IrSbTe (Pmn2_1, no. 31), spin-restricted; r2SCAN+rVV10; calculated band gap 0.1 eV
CsOsWO6 (Imma); r2SCAN+rVV10; calculated band gap 0.7 eV
SrMgNiH4 (P213); DD-r2SCANH with spin-orbit coupling; calculated band gap 3.1 eV
TlPaF6 (Fm-3m, no. 225); HSE06 hybrid DFT; calculated band gap 4.8 eV
TlLu(CO3)2 (C2/c); DD-r2SCANH with spin-orbit coupling; calculated band gap 6.8 eV
KNa2VO4 (Pmn2_1, no. 31); HSE06 hybrid DFT; calculated band gap 5.8 eV
Zn3(SO4)2(TeO3) (P1, no. 1); HSE06 hybrid DFT; calculated band gap 5.7 eV
KCuHfS3 (Cmcm, no. 63); HSE06 hybrid DFT; calculated band gap 1.6 eV [observed: optical gap = 1.7 eV (roughly, at an unstated temperature, by diffuse reflectance, on a powder)]
ZrPdSb (Pnma, no. 62); r2SCAN+rVV10; calculated band gap 0.0 eV
HfTeO5 (P-1, no. 2); HSE06 hybrid DFT; calculated band gap 4.4 eV
Cs4Tc6S13 (C2/c, no. 15); r2SCAN+rVV10; calculated band gap 1.2 eV
Cs2AgBiBr6 (Fm-3m); rev-vdW-DF2; calculated band gap 1.2 eV [observed: band gap = 2.19 eV (elpasolite (double perovskite), powder, indirect)]